Calculated properties

Within rSCAN, Co3CuN in Pm-3m is found to have an average volume per atom of 10.3 Å^3/atom.
S2As2O9 in No. 14 (at 1 GPa) was studied in rVV10, where its average volume per atom equals 13.3 Å^3/atom. As measured, S2As2O9 (P21/c) at ambient pressure has a volume of 14.13 Å³/atom (diffraction).
Within PBEsol, Y2AsP in P4/mmm is found to have an average volume per atom of 22.9 Å^3/atom.
Within r²SCAN, OsSbP in No. 31 is found to have an average volume per atom of 18.1 Å^3/atom.
Within PBEsol, VTi5ZrN7 in No. 160 is found to have an average volume per atom of 9.5 Å^3/atom.
Within PBEsol, AgRuNi2C in No. 123 is found to have an average volume per atom of 11.6 Å^3/atom.
Cu4Zn5 in No. 139 (-1% biaxial strain in the (001) plane) was studied in PBEsol, where its average volume per atom equals 12.5 Å^3/atom.
Ir8Co in No. 139 was studied in PBEsol, where its average volume per atom equals 13.7 Å^3/atom.
Within GFN1-xTB (tight binding), Si7C in No. 6 (at 5 GPa) is found to have an average volume per atom of 18.1 Å^3/atom.
MoCo5 in Cmmm was studied in r²SCAN, where its average volume per atom equals 11.3 Å^3/atom.
ZrRh8 in No. 139 was studied in GFN1-xTB (tight binding), where its average volume per atom equals 15.6 Å^3/atom.
Hf2ZrNi4Si4 in No. 71 (+2% uniaxial strain along [001]) was studied in PBEsol, where its average volume per atom equals 13.9 Å^3/atom.
Zr2FeSi2 in No. 12 (-0.5% uniaxial strain along [001]) was studied in r²SCAN, where its average volume per atom equals 16.0 Å^3/atom.
GeBi2Te4 in No. 160 (R3m order with 30% unlike pairs) was studied in r2SCAN+rVV10, where its average volume per atom equals 32.7 Å^3/atom. When GeBi2Te4 (R-3m) is measured, the volume is 29.61 Å³/atom (diffraction).
Within r²SCAN, FePt2Pd in No. 47 is found to have an average volume per atom of 14.6 Å^3/atom.
Ta4Ru2NiPdSn4 in No. 82 was studied in r²SCAN, where its average volume per atom equals 19.2 Å^3/atom.